Task: estimate the DFT-r2SCAN result for tetragonal Ba2In2O5 (I-42m).
Answer: band gap E_g neglecting spin-orbit coupling (r2SCAN) 2.03 eV
In experiments on Ba2In2O5 (Ima2), the optical gap is 2.94 eV (at an unstated temperature, by diffuse reflectance spectroscopy, on a polycrystal).

Q: What does DFT-r2SCAN give for Y2Pd2In (P4/mbm)?
A: The Bader volume averaged over Y sites is 15.6 Å³, the Bader volume averaged over Pd sites is 25.3 Å³ and the Bader volume averaged over In sites is 28.1 Å³.

Task: estimate the DFT-r2SCAN result for orthorhombic Sc3PdSe (Cmcm).
Answer: mean atomic volume 21 Å³ per atom

Q: What does DFT-r2SCAN give for monoclinic Hf3Ti4Sn2 (C2/m)?
A: The elastic modulus c11 is 194 GPa, the elastic modulus c12 is 86.2 GPa, the elastic modulus c13 is 50.7 GPa, the elastic modulus c22 is 150 GPa, the elastic modulus c23 is 112 GPa and the elastic modulus c33 is 171 GPa.

Q: What does DFT-r2SCAN give for orthorhombic Ca3Pt5Ga6 (Pmmn)?
A: The enthalpy of formation is -0.9 eV atom⁻¹.

Task: estimate the r2SCAN+rVV10 result for monoclinic Rb2LaThS4 (P2/m).
Answer: electric field gradient V_zz at La 5.55 ×10²¹ V/m², lanthanum electric field gradient (EFG) asymmetry parameter 0.09, magnitude of the La quadrupole coupling constant 27.7 MHz, maximum lanthanum nuclear quadrupole resonance (NQR) frequency 5.92 MHz, electric field gradient V_zz at Th 10.7 ×10²¹ V/m² and thorium electric field gradient (EFG) asymmetry parameter 0.25

Q: What does r2SCAN+rVV10 give for triclinic Na2Mg(SO4)2·16H2O (P-1)?
A: The mean atomic volume is 9 Å³ per atom.
In the lab, it shows a volume of 9.23 Å³/atom (298 K, diffraction).

Q: What does r2SCAN shifted to the HSE06 gap + spin-orbit coupling give for BiHg4S2Cl5 (P21)?
A: The principal refractive index at 589 nm (7° from a) is 2.41, the refractive index at 589 nm for light polarized along b is 2.42 and the refractive index at 589 nm nearly normal to the ab plane is 2.60.